At the MACE-MPA-0 (machine-learned potential) level, orthorhombic CoNiSi2 (space group Pmn21, orthorhombic) shows a mean atomic volume of 11.8 A^3/atom.

According to PBE+D3(BJ), Ga4TeSe3 (space group P3m1) (+1% uniaxial strain along [0001]) has a mean atomic volume of 25.9 A^3/atom.

Measurements on RuO2 (P42/mnm) find a volume of 10.46 Å³/atom (diffraction). According to DFT-PBEsol, rutile ruthenium(IV) oxide has a mean atomic volume of 10.2 A^3/atom.

At the GFN1-xTB (tight binding) level, trigonal InAl2As3 (space group P3m1, trigonal) shows a mean atomic volume of 23.1 A^3/atom.

According to DFT-PBE, tetragonal KBiNb2O6 (space group P4/mmm, tetragonal) has a mean atomic volume of 13.3 A^3/atom.

At the SevenNet-l3i5 (machine-learned potential) level, rhombohedral Zr5C2N3 (space group R-3m, rhombohedral) ((0001) in-plane biaxial strain of -2.4%) shows a mean atomic volume of 12.3 A^3/atom.

According to DFT (r2SCAN), rhombohedral CsPt2S3 (space group R-3m, rhombohedral) has a mean atomic volume of 26.0 A^3/atom.

At the DFT-PBEsol level, double perovskite cesium silver indium bromide (at a pressure of 3 GPa) shows a mean atomic volume of 29.9 A^3/atom.

According to MACE-MPA-0+D3(BJ) (machine-learned potential), orthorhombic YAl3N4 (space group Cmmm, orthorhombic) ((001) in-plane biaxial strain of +3%) has a mean atomic volume of 10.4 A^3/atom.

Experimentally, ZrW2 (Fd-3m) has a volume of 18.51 Å³/atom (diffraction). At the PW91 level, cubic ZrW2 (space group Fd-3m, cubic) shows a mean atomic volume of 18.7 A^3/atom.

Experiment gives ZnS (4-layer polytype, P63mc) a volume of 19.81 Å³/atom (diffraction). At the DFT-PBE level, 6H-ZnS (space group P63mc) (started as P63mc (form 2)) shows a mean atomic volume of 20.2 A^3/atom.

According to PET-OMat-S (machine-learned potential), trigonal MnCoSeTe (space group P3m1, trigonal) (+1.5% uniaxial deformation along [0001]) has a mean atomic volume of 18.4 A^3/atom.

According to DFT-PBEsol, orthorhombic Rb2Au2Ti2PN3 (space group Fmm2, orthorhombic) has a mean atomic volume of 23.6 A^3/atom.

Measurements on BaSn (Cmcm) find a volume of 38.53 Å³/atom (diffraction). According to DFT-PBEsol, BaSn (space group Cmcm) has a mean atomic volume of 38.4 A^3/atom.

At the DFT-PBEsol level, rhombohedral SnGeCO (space group R3m, rhombohedral) shows a mean atomic volume of 14.6 A^3/atom.

At the vdW-DF-C09 level, tetragonal CdCrO2 (space group P4/mmm, tetragonal) (remark: not the ground state) shows a mean atomic volume of 11.9 A^3/atom.

At the EAM (force field) level, ZrNi5 (space group F-43m) shows a mean atomic volume of 12.2 A^3/atom.

At the rev-vdW-DF2 level, monoclinic NiPSe3 (nickel phosphorus triselenide) (space group C2/m, monoclinic) shows a mean atomic volume of 21.1 A^3/atom.

When InBi (P4/nmm) is measured, the volume is 29.88 Å³/atom (diffraction). According to DFT-PBE, tetragonal InBi (indium bismuthide) (space group P4/nmm, tetragonal) has a mean atomic volume of 31.3 A^3/atom.

According to DFT-PBEsol, monoclinic Sn5Ge (space group Cm, monoclinic) ((010) in-plane biaxial strain of +1.2%) has a mean atomic volume of 33.2 A^3/atom.

At the optB88-vdW level, Ti3AuC (space group Pm-3m) shows a mean atomic volume of 14.6 A^3/atom.

At the PBE+U level, cubic Eu3Ni2Si (space group Fd-3m, cubic) shows a mean atomic volume of 22.4 A^3/atom.

At the DFT-PBE level, orthorhombic MgPb2S2Se (space group Immm, orthorhombic) shows a mean atomic volume of 25.0 A^3/atom.

According to DFT-PBE, orthorhombic TaNbO5 (space group Pmn21, orthorhombic) has a mean atomic volume of 14.2 A^3/atom.